Simulation summary

[rVV10] C10H8I2N2Ni [C2/c], on the lattice of C10H8I2N2Pt: theoretical Eg (direct) = 1.074 eV
[mBJ] MgTeMoO6 [P21212], +3% biaxial strain in the (001) plane: theoretical Eg (direct) = 3.703 eV
[DFT-LDA] copper silver sulfide (AgCuS) [Cmcm, no. 63], -3% equibiaxial strain in (001), other strain components zero (remark: doubtful: the gap is so narrow that the bands may be crossed or inverted): theoretical Eg (direct) = 0.203 eV; vs measured: unstrained AgCuS (room-temperature orthorhombic (beta), Cmc21): band gap = 0.9 eV (optical diffuse reflectance)
[AK13] Zn3HgSe2Te2 [R3m, no. 160]: theoretical Eg (direct) = 0.710 eV
[vdW-DF-cx] Zr3HfY4O14 [R-3m, no. 166], under biaxial strain of -1.5% in the (0001) plane: theoretical Eg (direct) = 2.840 eV
[GW (G₀W₀@r2SCAN)] AlSBr [R3m]: theoretical Eg (direct) = 4.834 eV
[HSE06 hybrid DFT] Cd3HgSTe3 [R3m, no. 160], constrained to the HgZn3STe3 lattice: theoretical Eg (direct) = 0.717 eV
[DD-r2SCANH] carbon dioxide (CO2) [P4_2/mnm, no. 136]: theoretical Eg (direct) = 12.39 eV